crystal & space group & case & measured & method & remark & result \\
\hline
Sr3WO6 & R-3 & - & - & G₀W₀@r2SCAN & - & calculated G₀W₀ quasiparticle band gap 5.39 eV \\
Y₂Mg₇ & No. 160 & - & - & r²SCAN & - & cell volume per atom 25.6 Å³ per atom \\
Ca₆In₂NF & No. 225 & - & - & r²SCAN & - & formation enthalpy -1.22 eV atom⁻¹ \\
GaNb3O6 & P63/mcm & (0001) surface & - & r²SCAN & on (0001), nearest to Ga & Ea(H₂(g) dissociative adsorption, r2SCAN) 1.32 eV; energy of the H₂ dissociation transition state with the r2SCAN functional 1.32 eV \\
Ga₁₂O₁₇ & No. 12 & - & - & HSE06 & - & calculated smallest direct band-gap energy Eg,dir 3.85 eV \\
La₂O₃ & No. 12 & - & La2O3 (Ia-3): volume = 18.62 Å³/atom (diffraction) & r²SCAN & - & cell volume per atom 18.3 Å³ per atom \\
Sc₃AlO₆ (213̄1) surface & No. 148 & - & - & r²SCAN & - & E_vac − E_VBM 6.06 eV \\
ScAsTe & P213 & - & - & r²SCAN & - & cell volume per atom 26.6 Å³ per atom \\
Fe₆Si₂P & No. 189 & - & - & r²SCAN & - & cell volume per atom 11.3 Å³ per atom \\
SiS₂ & No. 137 & - & SiS2 (Ibam): cohesive energy = 4.21 eV per atom (heats of formation); SiS2 (orthorhombic, Ibam): density = 2.02 g/cm³ & r2SCAN+rVV10 & - & calculated density 2.45 g/cc; formation energy ΔEcp relative to the most competing phases 56 meV atom⁻¹; crystal binding energy relative to isolated atoms 4.35 eV atom⁻¹ \\
Mg₂Zr₃N₅ (110) surface & No. 65 & - & - & r²SCAN & - & specific surface energy 1.54 J/m^2 \\
VIr₂N & No. 160 & - & - & r²SCAN & - & formation enthalpy -0.61 eV atom⁻¹ \\
BiFeO₃ & No. 99 & - & BiFeO3 (rhombohedral R3c): saturation magnetisation = 0.0149 T (film, 298 K, weak ferromagnetism, maximum field 30 kOe, substrate contribution subtracted, magnetic hysteresis loop); BiFeO3 (R3c): ordered moment = 3.9 μB (for Fe, give or take 0.2, including the spin that spreads onto neighbouring oxygen, at 5 K, by inelastic neutron scattering, on a single crystal) & r2SCAN+U+rVV10 & - & highest magnetic moment on any atom 3.73 μB; magnetization 0.00 T; energy of the lowest non-ferromagnetic order relative to the ferromagnetic state -147 meV per magnetic atom \\
(CO₂)₅(BCl₃) & No. 1 & - & - & r2SCAN+rVV10 & - & net magnetic moment μ 0.00 μ_B/atom \\
Ag₃TaS₄ & No. 121 & - & - & HSE06 & - & calculated electronic band gap 2.03 eV \\
Ti₈O₁₅ & No. 35 & - & Ti8O15 (P-1): volume = 10.51 Å³/atom (diffraction) & r²SCAN & - & cell volume per atom 11.8 Å³ per atom \\
Ba₃NiCu₂ (010) surface & No. 63 & no spin & - & r²SCAN & - & specific surface energy 0.19 J/m^2 \\
MgNi₄As₂ (211) surface & No. 136 & no spin & - & r²SCAN & - & specific surface energy 1.20 J/m^2 \\
NaCaAsO₄ & No. 63 & - & - & r2SCAN+rVV10 & - & net magnetic moment μ 0.00 μ_B/atom \\
NbV₇S₁₄ & No. 147 & - & - & r²SCAN & the magnetic order is undecided & net magnetic moment μ 0.50 μ_B/atom \\
BaAg₂O₂ (103) surface & No. 141 & - & - & r2SCAN+rVV10 & - & specific surface energy 0.89 J/m^2 \\
Na6(BO4)(BO3) & P21 & (102) surface & - & r²SCAN & - & specific surface energy 0.55 J/m^2 \\
MgCrO₄ & No. 62 & - & MgCrO4 (Cmcm): volume = 11.78 Å³/atom (diffraction) & r²SCAN & - & cell volume per atom 12.7 Å³ per atom \\
YHfN & R-3m & - & - & r²SCAN & - & net magnetic moment μ 0.00 μ_B/atom \\
L10 NiPd & No. 123 & - & - & r²SCAN & - & calculated density 10.63 g/cc; formation energy ΔEcp relative to the most competing phases 50 meV atom⁻¹; crystal binding energy relative to isolated atoms 4.34 eV atom⁻¹; DOS(EF) 1.29 per eV per atom \\
Ca4Bi2O & Pnma & - & - & r²SCAN & - & net magnetic moment μ 0.00 μ_B/atom \\
Pd4Sb & C2/m & (001) surface & - & the study of adsorption in HSE06 (starting from r2SCAN's structures) & - & HSE06 adsorption energy of H -0.61 eV; HSE06 adsorption energy of S -0.39 eV; ΔΔE_ads(H − S) from HSE06 hybrid DFT -0.22 eV \\
PtSnO4 & Pnma & - & - & r2SCAN+rVV10 & - & formation enthalpy -1.27 eV atom⁻¹ \\
Mg₃Ga₃N₅ & No. 10 & - & - & derived from HSE06, and from the study of doping limits (r2SCAN, against HSE06's band edges) & - & Fermi energy range ΔEF between the two doping limits 0.23 eV \\
LaMgCu & P-62m & - & - & r²SCAN & - & net magnetic moment μ 0.00 μ_B/atom \\
Y₂O₂(CO₃) & No. 63 & - & - & r2SCAN+D4 & - & net magnetic moment μ 0.00 μ_B/atom \\
Mg₅Zn₅Te₆Se₄ & No. 115 & - & - & HSE06 & - & calculated electronic band gap 2.18 eV \\